Calculated properties

The (001) face of WIrO4 (P2_1/c) (7.8 Å film) was studied in r2SCAN, where its DOS near EF (about ±0.2 eV) equals 0.435 states/eV per atom.
Within r2SCAN, the (110) face of rocksalt TiN (8.9 Å film) is found to have a DOS near EF (about ±0.2 eV) of 0.363 states/eV per atom.
Within LDA, a (10-10)-oriented film of NiAs (about 9 Å thick, with Bi for the outermost As) is found to have a DOS near EF (about ±0.2 eV) of 0.731 states/eV per atom.
Within PBE, KMnP (P4/nmm) (remark: not the ground state) is found to have a DOS near EF (about ±0.2 eV) of 0.735 states/eV per atom, a spin polarization near the Fermi level of -43.46 % and a maximum atom-resolved spin moment of 1.720 μ_B. Experimentally, it has an ordered moment of 3.96 μB (powder, for Mn, 12 K, neutron diffraction).
A two-dimensional structure of SbVSe4 (P2/m) (2 layers) was studied in PBE+D3(BJ), where its DOS near EF (about ±0.2 eV) equals 0.494 states/eV per atom and its maximum atom-resolved spin moment equals 0.548 μ_B.
Within PBE, a (11-20)-oriented film of VTaC2 (about 9 Å thick ({110} on the underlying cubic axes)) is found to have a DOS near EF (about ±0.2 eV) of 0.472 states/eV per atom.
Within PBE, the (010) face of Ta3CN2 (Amm2) (18.5 Å film) is found to have a DOS near EF (about ±0.2 eV) of 0.348 states/eV per atom.
Within AM05, Cu3Ni (Pm-3m) is found to have a DOS near EF (about ±0.2 eV) of 0.525 states/eV per atom.
Within PBEsol, the (11-20) face of Ge2SiC (P3m1) (3.5 Å film) is found to have a DOS near EF (about ±0.2 eV) of 0.136 states/eV per atom.
The (110) face of alpha-WSi2 (11.3 Å film) was studied in AM05, where its DOS near EF (about ±0.2 eV) equals 0.452 states/eV per atom.
Within rev-vdW-DF2, the (010) face of Sn5Sb (Cm) (9.1 Å film) (remark: doubtful) is found to have a DOS near EF (about ±0.2 eV) of 0.498 states/eV per atom.
The (010) face of Fe2PtNi (C2/m) (4.0 Å film) was studied in PBE, where its DOS near EF (about ±0.2 eV) equals 1.113 states/eV per atom, its spin polarization near the Fermi level equals -64.91 % and its maximum atom-resolved spin moment equals 2.967 μ_B.
The (110) face of L10 NiFe (P4/mmm) (3.5 Å film) was studied in r2SCAN, where its DOS near EF (about ±0.2 eV) equals 0.878 states/eV per atom, its spin polarization near the Fermi level equals -74.31 % and its maximum atom-resolved spin moment equals 3.113 μ_B.
Within optB88-vdW, the (110) surface of CoPd (Pmmm) (6.4 Å film) is found to have a DOS near EF (about ±0.2 eV) of 1.118 states/eV per atom, a spin polarization near the Fermi level of -64.95 % and a maximum atom-resolved spin moment of 1.890 μ_B.
The (001) surface of Ti2MoSi6 (C222) (19.4 Å film) was studied in r2SCAN, where its DOS near EF (about ±0.2 eV) equals 0.485 states/eV per atom.
Within PBEsol, the (110) face of B2 CoAl (Pm-3m) (6.0 Å film) is found to have a DOS near EF (about ±0.2 eV) of 0.910 states/eV per atom.
Within vdW-DF, a (0001)-oriented film of Ni2In3 (about 10 Å thick, with Ga for the outermost In) is found to have a DOS near EF (about ±0.2 eV) of 0.426 states/eV per atom.
Within PBE+D3(BJ), a two-dimensional structure of 3R-NbS2 (5 layers) is found to have a DOS near EF (about ±0.2 eV) of 0.857 states/eV per atom.
PbHfNP (R3m) was studied in PBE+D3(BJ), where its DOS near EF (about ±0.2 eV) equals 0.296 states/eV per atom and its Fermi velocity averaged over the Fermi surface equals 4.251 10⁵ m/s.
The (100) surface of SrSnP (P4/nmm) (6.5 Å film) was studied in PBEsol, where its DOS near EF (about ±0.2 eV) equals 0.253 states/eV per atom.
Within PBEsol, AuCuSn2 (Pnnm) is found to have a DOS near EF (about ±0.2 eV) of 0.338 states/eV per atom.
The (100) face of TiW (Cmmm) (4.7 Å film) was studied in PBE, where its DOS near EF (about ±0.2 eV) equals 1.027 states/eV per atom.
The (110) surface of RuCoSi4 (C2/m) (7.1 Å film) was studied in PBE, where its DOS near EF (about ±0.2 eV) equals 0.464 states/eV per atom.
The (110) face of PtCoGeSi (P4mm) (4.6 Å film) was studied in PBEsol, where its DOS near EF (about ±0.2 eV) equals 0.839 states/eV per atom.
PdNiSi2 (Pmn2_1) was studied in PBEsol, where its DOS near EF (about ±0.2 eV) equals 0.248 states/eV per atom.
orthorhombic Ag3Sn was studied in WC, where its DOS near EF (about ±0.2 eV) equals 0.290 states/eV per atom.
The (0001) face of hcp Ag (9.5 Å film) was studied in SCC-DFTB (tight binding), where its DOS near EF (about ±0.2 eV) equals 0.357 states/eV per atom.
Within PBE, a (110) film of Li2GaPTe (about 10 Å thick (on the ordered crystal's own axes)) is found to have a DOS near EF (about ±0.2 eV) of 0.244 states/eV per atom.
The (11-20) face of VGe2Sb (R3m) (5.5 Å film) was studied in PBEsol, where its DOS near EF (about ±0.2 eV) equals 0.505 states/eV per atom.
The (010) face of Ag3O4 (P2_1/c) (9.2 Å film) was studied in PBE+D3(BJ), where its DOS near EF (about ±0.2 eV) equals 0.601 states/eV per atom.
The (001) face of C54 TiGe2 (11.0 Å film) was studied in r2SCAN, where its DOS near EF (about ±0.2 eV) equals 0.685 states/eV per atom.
Within PBEsol, the (010) face of InGaSb2 (Cm) (5.7 Å film) (remark: doubtful) is found to have a DOS near EF (about ±0.2 eV) of 0.395 states/eV per atom.